At the DFT (PBEsol) level, Ta2IrCo5 (Amm2) (-1.2% biaxial strain in the (010) plane) shows a mean density of states in a window of roughly ±0.2 eV centred on EF of 0.888 states/eV per atom, an E(ε) − E(0) of 5.988 meV per atom and a direction-averaged in-plane stress σip (positive for tension) of -6.440 GPa.
Experiment gives Ba0.5Sr0.5TiO3 (alloy, Pm-3m) an optical gap of 3.2 eV (film, spin-coated at 8000 rpm on Si, annealed at 850 C, Tauc plot from reflectance). At the GLLB-SC level, BaSrTi2O6 (Cm) (-2% biaxial strain in the (001) plane) shows a computed electronic band gap of 4.0 eV.
At the DFT (PBE) level, TiNbRu4 (F-43m, cubic) shows a mean density of states in a window of roughly ±0.2 eV centred on EF of 1.121 states/eV per atom.
In the lab, unstrained WO3 (P21/c) shows an electron mass of 0.9 m_e (298 K, approximate value). At the DFT (PBEsol) level, ReO3-type WO3 (+0.5% biaxial strain in the (001) plane) (remark: doubtful) shows an electron effective mass m* of 0.23 m_0.
In experiments on Sm2Co3Al9 (Cmcm), a = 12.826 Å (X-ray powder diffraction, on the paper's own axes). At the DFT (PBE) level, Sm2Co3Al9 (Cmcm, orthorhombic) shows a lattice parameter a of 12.81 Å, a b lattice parameter of 7.509 Å and a unit-cell parameter c of 9.418 Å.
At the DFT (PBE) level, MnNiBi2 (P-3m1, trigonal) shows a formation energy from the elements of 0.1 eV/atom.
As measured, FeCo (Pm-3m) has an ordered moment of 3 μB (CuZn type, for Fe, ordered state). At the SCAN level, B2 FeCo shows a mean density of states in a window of roughly ±0.2 eV centred on EF of 0.377 states/eV per atom, a mean magnitude of the group velocity on the Fermi surface of 6.300 10⁵ m/s, a degree of spin polarisation around EF of -28.74 % and a maximum site-projected spin moment of 2.982 μ_B.
As measured, Si0.5Ge0.5 (alloy, amorphous) has an optical gap of 1.43 eV (film, hydrogenated a-Si,Ge:H, about 50 at.% Ge, magnetron sputtered, Tauc plot). According to HSEsol, zinc-blende Si0.5Ge0.5 has a computed electronic band gap of 1.1 eV.
According to PET-OMAD-S (machine-learned potential), ordered Hf0.5Zr0.5Si2 (F222, orthorhombic) has a formation energy from the elements of -0.6 eV/atom.
According to WC, Au2As (Fd-3m, cubic) has a computed electronic band gap of 0.0 eV.
According to DFT-LDA, a 2D slab of GeTe has an electron effective mass m* of 0.10 m_0.
According to DFT (PBEsol), WMoN (I4_1md, tetragonal) (+2% uniaxial strain along [110]) has a mean density of states in a window of roughly ±0.2 eV centred on EF of 0.606 states/eV per atom, an E(ε) − E(0) of 5.802 meV per atom and a uniaxial stress (tension positive) of 8.033 GPa.